Cd<sub>3</sub>BeS<sub>4</sub> [I-42m] by DFT-r2SCAN → average volume per atom 22.1 Å3/atom
CaTaN2 [Fd-3m] by DFT-r2SCAN → average volume per atom 12.0 Å3/atom
NaSrTaSiO<sub>6</sub> [F-43m] by DFT-r2SCAN → average volume per atom 10.7 Å3/atom
SiSe2 [Ibam] by HSE06+D3 → average volume per atom 26.3 Å3/atom; vs experimental value: volume 28.28 Å³/atom (diffraction)
ZrZnAl<sub>22</sub>As<sub>24</sub> [P3m1] by DFT-r2SCAN → average volume per atom 23.1 Å3/atom
zinc blende GeC by DFT-r2SCAN → average volume per atom 12.0 Å3/atom
KBaCuSnSe4 [I222] by DFT-r2SCAN → average volume per atom 27.0 Å3/atom
RbTlSn<sub>2</sub>O<sub>3</sub> [P2<sub>1</sub>3] by DFT-r2SCAN → average volume per atom 23.3 Å3/atom
Hf2Zr2Tl2C3 [P-3m1] by DFT-r2SCAN → average volume per atom 16.8 Å3/atom
Li2CaZrF8 [I-4] by DFT-HSE06 → average volume per atom 11.5 Å3/atom
In<sub>6</sub>Zr<sub>9</sub>N<sub>13</sub> [R3m] by DFT-r2SCAN → average volume per atom 15.3 Å3/atom
Mg<sub>5</sub>Zn<sub>2</sub>NiO<sub>8</sub> [P4/mmm] by r²SCAN+U → average volume per atom 9.4 Å3/atom
Ca<sub>12</sub>Ti<sub>11</sub>H<sub>2</sub>O<sub>33</sub> [P1] by r²SCAN+U → average volume per atom 11.7 Å3/atom
In<sub>3</sub>Se<sub>3</sub>S [P-3m1] by r²SCAN+rVV10 → average volume per atom 25.9 Å3/atom
bct Fe<sub>3</sub>B by DFT-r2SCAN → average volume per atom 9.8 Å3/atom
MnGa [Pnma] by DFT-r2SCAN → average volume per atom 14.4 Å3/atom
Ta<sub>2</sub>Nb<sub>2</sub>C<sub>3</sub>As<sub>2</sub> [P6<sub>3</sub>/mmc] by DFT-r2SCAN → average volume per atom 13.6 Å3/atom
MgAl3C2N [P63/mmc] by r²SCAN+rVV10 → average volume per atom 11.0 Å3/atom
FeCo<sub>7</sub>Cu<sub>2</sub>Te<sub>2</sub> [P-3m1] by DFT-r2SCAN → average volume per atom 15.1 Å3/atom
Sc<sub>9</sub>Hg<sub>4</sub>B<sub>16</sub> [P-6m2] by DFT-r2SCAN → average volume per atom 12.4 Å3/atom
AlP [R-3] by DFT-r2SCAN → average volume per atom 23.3 Å3/atom
CsScSe2 [R-3m] by r²SCAN+rVV10 → average volume per atom 28.8 Å3/atom
HgZn2BeTe4 [P-4m2] by r²SCAN+rVV10 → average volume per atom 28.1 Å3/atom
face-centered cubic Ir by DFT-PBEsol → average volume per atom 14.1 Å3/atom; vs experimental value: volume 14.15 Å³/atom (diffraction)
MgBe3Te4 [Pmn21] by r²SCAN+rVV10 → average volume per atom 24.9 Å3/atom
Gd5Rh11 [P3m1] by DFT-r2SCAN → average volume per atom 17.6 Å3/atom
La<sub>3</sub>N<sub>2</sub> [Fddd] by r²SCAN+rVV10 → average volume per atom 22.3 Å3/atom
Ni<sub>3</sub>Cu<sub>2</sub>Ga<sub>5</sub> [P4/mmm] by DFT-r2SCAN → average volume per atom 12.4 Å3/atom
Ti2TcAl [Pmma] by DFT-PBEsol → average volume per atom 15.1 Å3/atom
Y23ScFeSi7 [P1] by DFT-r2SCAN → average volume per atom 27.7 Å3/atom
Pb<sub>4</sub>SiS<sub>5</sub> [P1] by DFT-r2SCAN → average volume per atom 27.5 Å3/atom
Sr14Ni7O27 [P321] by DFT-r2SCAN → average volume per atom 13.1 Å3/atom